| formula | symmetry | system | expt. | method | remark | result |
|---|---|---|---|---|---|---|
| ordered Na₀.₅Li₀.₅Cl | No. 123 | - | - | PET-MAD-S 1.6+D3(BJ) (machine-learned potential) | doubtful: the cell and its end members may not have kept one structure | excess enthalpy over a mechanical mixture of Fm-3m NaCl and Fm-3m LiCl 35.00 meV atom⁻¹ |
| orthorhombic palladium monosilicide(010) | - | d_slab = 3.5 Å | - | PBE | - | work function 4.6 eV |
| bcc thallium metal | - | - | volume 29.25 Å³/atom (diffraction) | PBE | - | mean atomic volume 31 Å3/atom |
| AlBN₂(010) | No. 8 | d_slab = 5.3 Å | - | PBE | - | electron affinity χ 3.1 eV |
| PbSn₃O₈ | No. 65 | - | - | PBEsol | - | lowest ω_opt(Γ) (< 0 if imaginary) 73.29 cm^-1 |
| InGaAl₄P₄As₂ | No. 5 | - | - | PET-OMAD-S (machine-learned potential) | - | aggregate compressional wave velocity V_P 5.910 km s⁻¹; transverse elastic wave velocity in the polycrystal 3.253 km s⁻¹; Θ_D (elastic) 385.6 K |
| lanthanum copper oxysulfide(11-20) | No. 187 | d_slab = 6.0 Å | bulk LaCuOS (P4/nmm): optical gap 3.1 eV (reflectivity) | HSE06 | - | calculated E_g (direct) 3.459 eV |
| hexagonal molybdenum(IV) telluride | - | - | - | r²SCAN+rVV10 | - | m_e* 0.51 mₑ |
| ordered In₂.₅Al₀.₅NSb₂ | No. 6 | V_N (q = 0) (site 1 of 2), 24-site supercell | - | r2SCAN | - | DOS near E_F (about ±0.4 eV) 0.224 states/eV per atom |
| Sn₅C₃ | No. 215 | - | - | optB88-vdW | - | DOS near E_F (about ±0.4 eV) 0.187 states/eV per atom |
| ordered Hf₀.₂₅Ti₀.₇₅N | No. 166 | - | - | PBE | - | lattice parameter a 3.069 Å; cell parameter along the c axis 29.86 Å |
| Zr₂Al(101) | No. 140 | d_slab = 12.7 Å | - | PBE | - | specific surface energy 1.6 J m⁻² |
| bismuth oxyselenide | No. 139 | P_O, 1 out of 10 | - | PBEsol | - | lattice parameter a 3.947 Å; cell parameter along the c axis 12.25 Å; average distance from the dopant site to its 4 nearest neighbors 2.594 Å; relative variation of the volume per atom 4.442 % |
| Pb4S3Te | C2/m | (100) surface, 14.2 Å film | - | PBE | - | electron affinity χ 4.1 eV |
| Ba₂ZrSnO₆ | No. 123 | - | BaZr0.5Sn0.5O3 (alloy, Pm-3m): band gap 4.2 eV (UV-vis diffuse reflectance at room temperature) | r2SCAN | - | calculated widest gap in the density of states around E_F 2.988 eV; calculated energy separation between the highest filled and lowest empty states 2.988 eV |
| AlBNP(11-20) | No. 156 | d_slab = 9.5 Å | - | PBE | - | electron affinity χ 3.4 eV |
| scheelite-type sodium rhenate(VII) | - | - | - | r2SCAN | - | mean atomic volume 14 Å3/atom |
| R8 elemental silicon | - | Cᵢ (q = 0), 32-site supercell | - | GFN1-xTB (tight binding) | - | calculated energy separation between the highest filled and lowest empty states 0.000 eV |
| SnPtS₄ | No. 12 | - | - | PBE+D3(BJ) | - | calculated E_g 0.6 eV |
| L12 Fe₃Pd(111) | No. 221 | d_slab = 4.2 Å | - | PBEsol | - | work function 4.8 eV |
| Hg₂ZnTe₃(010) | No. 44 | d_slab = 6.9 Å | - | PBE | - | electron affinity χ 4.1 eV |
| L21 Co₂MnGa | - | - | ordered moment 3 μB (L21, for Mn) | PBEsol | - | DOS near E_F (about ±0.4 eV) 0.763 states/eV per atom; spin polarization near E_F 52.81 %; largest atomic spin magnetic moment 2.601 μB |
| PdAg3 | P-6m2 | (11-20) surface, 7.1 Å film | - | PBEsol | doubtful | DOS near E_F (about ±0.2 eV) 0.381 states/eV per atom |
| ordered Sn₀.₅Si₀.₅O₂(100) | No. 31 | d_slab = 4.4 Å | - | HSE06@PBE | - | ionization potential (IP) 8.2 eV |